Simulation summary

Within r²SCAN, trigonal LiSe2Zr (P-3m1) (+1.5% uniaxial strain along [0001]) (remark: without LO-TO splitting) is found to have a highest phonon wavenumber at q = 0 (without LO–TO splitting) of 307 1/cm.
rhombohedral elemental antimony (-3% biaxial strain in the (10-10) plane) was studied in r²SCAN (remark: without LO-TO splitting), where its highest phonon wavenumber at q = 0 (without LO–TO splitting) equals 155 1/cm. Measurements on Sb (R-3m) find a highest zone-centre phonon of 150 cm⁻¹ (at room temperature, by Raman spectroscopy, on crystalline antimony of 99.999% purity).